DFT results

Calculations on a two-dimensional crystal of tetragonal ferrous telluride (No. 129) (2 layers) with PBE+D2 yield a vacuum work function of 4.35 eV. In experiments on FeTe (P4/nmm), the work function is 4.43 eV (film, 10 layers, (001) face, UPS).